Calculated properties

GdRhAg [Pnma] was studied in PBE+U, where its maximum site-projected spin moment equals 6.920 Bohr magnetons.
Within PBE+U, Co2MnCs2O4 [Cc, monoclinic] is found to have a maximum site-projected spin moment of 4.520 Bohr magnetons.
Within HSE06, a freestanding sheet of CrSBr is found to have a maximum site-projected spin moment of 2.875 Bohr magnetons.
Within r2SCANh, MoTiMn2O7 [Cm, monoclinic] is found to have a maximum site-projected spin moment of 4.468 Bohr magnetons.
Within PBE, Co8BaP4 [I4/m, tetragonal] is found to have a maximum site-projected spin moment of 0.000 Bohr magnetons.
BiNi2NaO4 [P4/nmm, tetragonal] was studied in r2SCAN, where its maximum site-projected spin moment equals 0.000 Bohr magnetons.
Within PBEsol, ZnCr2Se4 [Fd-3m] is found to have a maximum site-projected spin moment of 3.027 Bohr magnetons. As measured, it has an ordered moment of 3.04 μB (for Cr, at 1.5 K, by neutron diffraction, on a powder).
Within r2SCAN, Al4Cr3NaO12 [R-3, rhombohedral] is found to have a maximum site-projected spin moment of 2.570 Bohr magnetons.